Simulation summary

Crystal & Space group & Case & Theory & Remark & Result & measured \\
\hline
triclinic InAuSr & P-1 & - & LDA & - & calculated band gap 0.00 eV & - \\
monoclinic SnZrCa2N4 & P2/m & - & vdW-DF-cx & without LO-TO splitting & highest zone-center phonon 608 cm-1 & - \\
orthorhombic Mo4W3Ta & Pmmm & lattice parameters set to TaV3Mo4 values & HISS & - & calculated band gap 0.00 eV & - \\
tetragonal Al2Rh3Fe & P4/mmm & - & optPBE-vdW & - & bulk modulus 191 GPa & - \\
monoclinic In3AgSr2 & Cm & - & MACE-MPA-0 (machine-learned potential) & without LO-TO splitting & highest zone-center phonon 130 cm-1 & - \\
cubic ZnPdRhCd & F-43m & - & WC & - & density of states within about 0.2 eV of the Fermi level 0.228 states/eV per atom; mean Fermi velocity 7.846 10⁵ m/s & - \\
triclinic GaPSSe3 & P1 & - & r2SCAN & - & electron effective mass 0.79 m_e & - \\
cubic ZrBaO3 & - & [001] axis strained uniaxially by +2% & QSGW & - & calculated smallest direct gap 5.920 eV & unstrained ZrBaO3 (cubic perovskite, Pm-3m): smallest direct gap 5.3 eV (Gamma-Gamma) \\
cubic AgSr & Pm-3m & - & TM & - & volume 28.9 Å³/atom & AgSr (Pnma): volume 31.64 Å³/atom (diffraction) \\
SnGe5Se5Te & P3m1 & - & HSE06 & - & lowest optical phonon at the zone centre (negative if imaginary) 32.05 cm⁻¹ & - \\
rocksalt BaO & Fm-3m & - & rigid-ion Morse (force field) & - & volume 20.8 Å³/atom & - \\
hexagonal CuCNS & P63mc & biaxial ε_∥ = -1%, (10-10) plane & PBEsol & - & volume 16.5 Å³/atom & unstrained CuCNS (Pbca): volume 16.53 Å³/atom (diffraction) \\
ZnO & F-43m & -0.8% uniaxial strain along [110] & LDA & - & calculated smallest direct gap 0.615 eV & unstrained ZnO (zinc blende, F-43m): band gap 3.27 eV \\
cubic PbCoFe2 & F-43m & - & r2SCAN & without LO-TO splitting & highest zone-center phonon 216 cm-1 & - \\
monoclinic BiIn2LaTe4 & P2/m & - & PBEsol & - & volume 33.9 Å³/atom & - \\
tetragonal SnBe2GeP4 & I-4 & biaxial ε_∥ = -0.5%, (001) plane & PBEsol & - & calculated smallest direct gap 1.032 eV & - \\
monoclinic CuRh2Ir2 & Cm & under an applied pressure of 10 GPa & LDA & - & density of states within about 0.2 eV of the Fermi level 0.906 states/eV per atom & - \\
tetragonal Al3PSb2 & I-4m2 & -4.5% biaxial (001) strain at constant perpendicular cell length & r2SCAN & - & energy relative to the unstrained cell 54.25 meV/atom; mean in-plane stress, positive in tension -8.098 GPa & - \\
BaCdOSe & P63mc & +1.5% biaxial strain in the (0001) plane & PBEsol & - & volume 25.0 Å³/atom & - \\
AgZnNO4 & I-4 & - & TPSS & doubtful: it includes the strain energy of another functional's geometry & formation energy -0.19 eV/atom & - \\
monoclinic V2MgO6 & C2/m & - & HISS+SOC & - & volume 13.0 Å³/atom & volume 11.28 Å³/atom (diffraction) \\
V2Co & I4/mcm & - & optB88-vdW & - & volume 12.6 Å³/atom & - \\
karelianite (V2O3) & - & - & OFR2 & doubtful: it includes the strain energy of another functional's geometry & formation energy -2.45 eV/atom & formation enthalpy -2.515 eV/atom (298 K) \\
rhombohedral CsBrF6 & R-3m & - & DD-RSH-CAM & - & calculated band gap 8.16 eV & - \\
tetragonal GaB2N2P & I-4m2 & - & M08-HX & - & calculated band gap 4.49 eV & - \\
tetragonal GaZn2La3 & P4/mmm & - & PBEsol & - & bulk modulus 53 GPa & - \\
ZrMo2AlN4 & P3m1 & - & PBEsol & - & bulk modulus 209 GPa & - \\
rhombohedral In2LaNaCl6 & R3 & - & r2SCAN & - & volume 31.8 Å³/atom & - \\
trigonal Nb4Ti2C3 & P-3m1 & - & PBEsol & - & volume 13.4 Å³/atom & - \\
tetragonal PdMoV2 & P4/nmm & lattice parameters set to V2MoAu values & r2SCAN & - & resistivity from phonons at 300 K (in the basal plane) 21.30 μΩ cm; resistivity from phonons at 300 K (along c) 48.45 μΩ cm; electron-phonon coupling constant λ 0.439; electrons' mean free path at 300 K 6.172 nm & - \\
rhombohedral NiIrNa2 & R3m & - & r²SCAN+D3(BJ) & - & magnetic moment 0.32 μB/atom & - \\
rhombohedral Ga3InPAs3 & R3m & - & r²SCANh & - & volume 23.3 Å³/atom & - \\